Simulation summary

We ran PBE on CoAg2Cu (P-6m2) (+0.5% biaxial strain in the (0001) plane) and found that its unit cell dimension a is 2.772 Å, its c-axis lattice parameter is 8.958 Å, its crystal density is 9.420 g/cm³, its mean distance to the closest neighbouring atom is 2.752 Å, its minimum distance from Co to its nearest neighbors is 2.754 Å and its longest Co–neighbour distance in the first coordination sphere is 2.772 Å.
We ran PET-OMat-S (machine-learned potential) on trigonal mercury magnesium selenide HgMg<sub>2</sub>Se<sub>3</sub> (P-3m1) and found that its formation energy per atom is -0.78 eV/atom.
When monoclinic ordered AgInSe<sub>0.5</sub>Te<sub>1.5</sub> (C2) (biaxially strained by +1.2% in the (001) plane) is calculated with PBEsol, the E<sub>strained</sub> − E<sub>unstrained</sub> is 1.395 meV per atom and the ⟨σ<sub>∥</sub>⟩ (tension positive) is 0.637 GPa.
When trigonal V<sub>5</sub>NbC<sub>3</sub>N<sub>3</sub> (P3m1) is calculated with MACE-MPA-0 (machine-learned potential), the mean atomic volume is 9.3 Å3/atom.
We ran PET-OMat-S (machine-learned potential) on monoclinic ordered AlAs<sub>0.5</sub>Sb<sub>0.5</sub> (Cm) (biaxially strained by -0.8% in the (100) plane) and found that its mean atomic volume is 26.4 Å3/atom.
We ran r²SCAN on monoclinic ordered NiSn<sub>0.75</sub>Si<sub>0.25</sub> (Pm) (biaxially strained by -1.5% in the (010) plane) and found that its longest Si–neighbour distance in the first coordination sphere is 2.471 Å and its lattice strain Δd/d<sub>0</sub> of the (010) planes is 2.047 %.
When a sheet of WS<sub>2</sub> (tungsten disulfide) is calculated with HSE06@PBE, the E<sub>vac</sub> − E<sub>CBM</sub> is 3.56 eV.
When rhombohedral neodymium chromium carbide Nd<sub>5</sub>Cr<sub>2</sub>C<sub>6</sub> (R-3m) is calculated with PBE (remark: 4f levels left out), the calculated k-mesh bandgap (can be wider than the actual bandgap, values under 0.1 eV given as 0) is 0.00 eV.
When hexagonal TiSiC<sub>2</sub> (P6<sub>3</sub>mc) is calculated with PBE0, the calculated bandgap is 2.68 eV.
When Ta2NbW2C5 (R-3m) (+1.5% biaxial strain in the (0001) plane) is calculated with PET-MAD-S 1.6 (machine-learned potential), the E<sub>strained</sub> − E<sub>unstrained</sub> is 6.248 meV per atom and the ⟨σ<sub>∥</sub>⟩ (tension positive) is 6.156 GPa.
We ran SevenNet-0 (machine-learned potential) on tetragonal Na<sub>3</sub>Cl<sub>2</sub>Br (I4/mmm) (biaxially strained by +1% in the (110) plane) (remark: without LO-TO splitting) and found that its ω<sub>max</sub>(Γ) is 170 cm⁻¹.
We ran PBEsol on HfNbO4 (P-4m2) (+1.2% uniaxial strain along [001]) and found that its density of electronic states g(E) within roughly 0.2 eV on either side of the Fermi level is 0.647 states/eV per atom, its E<sub>strained</sub> − E<sub>unstrained</sub> is 1.150 meV per atom and its applied uniaxial stress (σ > 0 for tension) is 3.496 GPa.
We ran LDA (VWN) on trigonal SnNCl (P3m1) (under uniaxial strain of -3% in the [1-100] direction) and found that its calculated minimum direct energy gap is 0.743 eV.
We ran BLYP+D3 on NaMg4LaSb4 (P2/m) and found that its hole effective mass (harmonic mean over directions) is 0.260 m0.
We ran LDA on HfNb5N6 (P-6m2) (+2.4% uniaxial strain along [11-20]) and found that its density of electronic states g(E) within roughly 0.4 eV on either side of the Fermi level is 0.256 states/eV per atom.
When α-tin is calculated with LDA, the density of electronic states g(E) within roughly 0.2 eV on either side of the Fermi level is 0.067 states/eV per atom.
When tetragonal gallium aluminum arsenide Ga<sub>2</sub>AlAs<sub>3</sub> (I-4m2) (under uniaxial strain of +2% in the [110] direction) is calculated with PBE, the E<sub>strained</sub> − E<sub>unstrained</sub> is 2.159 meV per atom and the applied uniaxial stress (σ > 0 for tension) is 1.528 GPa.
We ran MACE-MPA-0 (machine-learned potential) on tetragonal nickel silver antimonide Ni<sub>3</sub>Ag<sub>3</sub>Sb<sub>2</sub> (P4mm) and found that its C<sub>44</sub> is 15.65 GPa.
When anatase titanium dioxide (I4<sub>1</sub>/amd) (biaxially strained by -2% in the (110) plane) is calculated with LDA (VWN), the calculated bandgap is 1.94 eV. When unstrained TiO2 (I41/amd) is measured, the optical gap is 3.2 eV (the edge, not the first allowed direct transition, at room temperature, by optical absorption).
When tetragonal lanthanum yttrium aluminum oxide LaYAl<sub>2</sub>O<sub>6</sub> (P4/mmm) is calculated with SCAN, the calculated bandgap is 3.62 eV.
We ran LDA on hexagonal tantalum molybdenum selenide TaMoSe<sub>4</sub> (P-6m2) (biaxially strained by +2.4% in the (0001) plane) and found that its density of electronic states g(E) within roughly 0.2 eV on either side of the Fermi level is 0.454 states/eV per atom, its E<sub>strained</sub> − E<sub>unstrained</sub> is 16.08 meV per atom and its ⟨σ<sub>∥</sub>⟩ (tension positive) is 5.175 GPa.
When trigonal rhodium silicide Rh<sub>3</sub>Si<sub>2</sub> (P-3m1) (biaxially strained by -1% in the (0001) plane) is calculated with r²SCAN, the density of electronic states g(E) within roughly 0.2 eV on either side of the Fermi level is 0.231 states/eV per atom, the E<sub>strained</sub> − E<sub>unstrained</sub> is 2.784 meV per atom and the ⟨σ<sub>∥</sub>⟩ (tension positive) is -3.162 GPa.
When ZrTi3N4 (R-3m) (+3% biaxial strain in the (0001) plane) is calculated with GFN1-xTB (tight binding), the mean atomic volume is 9.8 Å3/atom.
We ran RPBE on In2GaAsSb2 (P3m1) (at 6 GPa) (remark: without LO-TO splitting) and found that its ω<sub>max</sub>(Γ) is 225 cm⁻¹.